DFT results

Holes in luzonite Ga3AlAs4 [P-43m] was studied in r²SCAN + SOC, where its thermopower at 900 K for a doping level of 1e+18 cm⁻³ equals 641 μV K⁻¹, its thermopower at 900 K for a doping level of 1e+19 cm⁻³ equals 445 μV K⁻¹, its thermopower at 900 K for a doping level of 1e+20 cm⁻³ equals 257 μV K⁻¹ and its thermopower at 900 K for a doping level of 1e+21 cm⁻³ equals 113 μV K⁻¹.
Within DFT-r2SCAN, strontium palladium iridium oxide (SrPdIrO6) [P-31c] is found to have an Ir–O nearest-neighbor distance of 1.93 Å, a Pd–O nearest-neighbor distance of 1.99 Å and a Sr–O nearest-neighbor distance of 2.51 Å.
Within DFT-r2SCAN, silver platinum selenide (AgPt2Se3) [P-3m1] (at T = 600 K) is found to have a κ_L along a in a single 100 nm grain of 1.1 W/mK, a κ_L ∥ b (within one 100 nm grain) of 1.1 W/mK and an intragranular κ_lat along the c axis (grain size 100 nm) of 0.30 W/mK.
In the lab, La3Pd4Ge4 (Immm) shows an electron–phonon coupling constant of 0.55 (polycrystal, by McMillan's formula, McMillan formula from Tc and calorimetric Debye temperature) and a superconducting temperature of 2.75 K. Within DFT-r2SCAN, La3Pd4Ge4 [Immm] is found to have an EPC constant λ of 0.83, a partial λ of the lowest three phonon branches relative to λ_tot of 26 %, a superconducting transition temperature of 4.3 K, a superconducting critical temperature T_c (anisotropic calculation) of 4.6 K, a McMillan superconducting critical temperature of 4.6 K and a critical temperature T_c estimated with the Allen–Dynes equation of 4.8 K.
AgCu2TaS4 [P-42m] was studied in DFT-r2SCAN, where its effective e_33 along the optimum direction equals 0.07 C/m2, its largest longitudinal piezoelectric modulus d equals 2.4 pC/N, its maximum shear piezoelectric coefficient d equals 4.7 pC/N, its unsigned hydrostatic piezo coefficient d_h equals 0.0 pC/N, its maximum longitudinal piezoelectric voltage coefficient equals 46.9 mV m/N and its largest electromechanical coupling k_t² equals 0.2 %.
MnBO3 [C2/c] was studied in r²SCAN+U and HSE06, where its electronic contribution to the dielectric constant equals 4.40, its lattice contribution to the static dielectric constant equals 5.33, its index of refraction (n) equals 2.10, its optical birefringence equals 0.339, its optical reflectivity at photon energies below E_g equals 0.126 and its α_e equals 5.81 Å³ per formula unit.
Holes in In2Ag2GeSe6 [Cc] was studied in r²SCAN + SOC (remark: The undoped crystal's own electrons and holes change the coefficient by 10 μV/K or more up to 10¹⁹ per cm³ at 900 K, and the second set's often at heavier doping and lower temperature too. Those values, of which some even have their sign reversed, hang on the gap, and on giving electrons and holes the same relaxation time. r2SCAN usually makes a gap too narrow. HSE06 gives these bands a gap of 1.34 eV), where its thermopower at 300 K for a doping level of 1e+18 cm⁻³ equals 518 μV K⁻¹, its thermopower at 300 K for a doping level of 1e+19 cm⁻³ equals 322 μV K⁻¹, its thermopower at 300 K for a doping level of 1e+20 cm⁻³ equals 151 μV K⁻¹ and its thermopower at 300 K for a doping level of 1e+21 cm⁻³ equals 72 μV K⁻¹.
Within DFT-r2SCAN, CsGa3 [I-4m2] is found to have an average vibrational frequency of the cesium atoms of 70 cm^-1 and an average vibrational frequency of the gallium atoms of 134 cm^-1.
Electrons in Cu2CdSiSe4 [Pmn21] was studied in r²SCAN + SOC (remark: The undoped crystal's own electrons and holes change the coefficient by 10 μV/K or more up to 10¹⁸ per cm³ at 900 K, and the second set's often at heavier doping and lower temperature too. Those values hang on the gap, and on giving electrons and holes the same relaxation time. r2SCAN usually makes a gap too narrow. HSE06 gives these bands a gap of 1.53 eV), where its thermopower at 900 K for a doping level of 1e+18 cm⁻³ equals -365 μV K⁻¹, its thermopower at 900 K for a doping level of 1e+19 cm⁻³ equals -196 μV K⁻¹ and its thermopower at 900 K for a doping level of 1e+20 cm⁻³ equals -77 μV K⁻¹.
Within DFT-r2SCAN, CdCu2SiTe2S2 [Fmm2] is found to have a centre of the most intense infrared absorption band of 437 cm^-1, a band strength A of the most intense IR absorption of 644 km/mol, an infrared intensity sum of 1975 km/mol and a highest infrared-active longitudinal optical mode frequency of 462 cm^-1.
apatite-type Sr5As3O12F was studied in DFT-r2SCAN, where its frequency of the most intense Raman mode equals 832 cm^-1, its strongest Raman peak area as % of total spectral area equals 29, its Raman efficiency of the strongest peak equals 77 ×10⁻⁹ per cm per sr, its total Raman scattering efficiency equals 270 ×10⁻⁹ per cm per sr and its average ion-clamped dielectric constant equals 2.86.
Within DFT-r2SCAN, lithium samarium oxide (LiSmO2) [P21/c] is found to have a √⟨u²⟩ per Cartesian component for Li at 0 K of 0.084 Å, a √⟨u²⟩ per Cartesian component for Sm at 0 K of 0.030 Å and a √⟨u²⟩ per Cartesian component for O at 0 K of 0.056 Å.
betaII-lithium iron silicate (at T = 300 K) was studied in r²SCAN+U, where its lattice thermal conductivity along the a axis equals 14 W/mK, its b-axis lattice thermal conductivity equals 7.1 W/mK and its lattice thermal conductivity along [001] equals 8.7 W/mK.
bismuth manganese telluride (Bi6MnTe10) [R-3m] (at T = 300 K) was studied in r²SCAN+rVV10, where its third- to second-order force ratio F_3/F_2 in percent at classical thermal displacements equals 22, its percent of heat-carrying phonon scattering due to four-phonon processes equals 8 and its 100 × κ_C/(κ_P + κ_C) equals 17.
Hg2SO4 (mercurous sulfate) [P2/c] was studied in r²SCAN+rVV10, where its computed smallest same-k valence-to-conduction gap with SOC equals 3.14 eV.
Within r²SCAN + SOC, electrons in BiSr4SbO [I4mm] is found to have a highest power factor normalised by the relaxation time at 300 K with a Seebeck coefficient of magnitude no less than 100 microvolts per K of 2.5 ×10¹⁰ W/(m K² s), a highest power factor normalised by the relaxation time at 600 K with a Seebeck coefficient of magnitude no less than 100 microvolts per K of 7.8 ×10¹⁰ W/(m K² s) and a highest power factor normalised by the relaxation time at 900 K with a Seebeck coefficient of magnitude no less than 100 microvolts per K of 21 ×10¹⁰ W/(m K² s).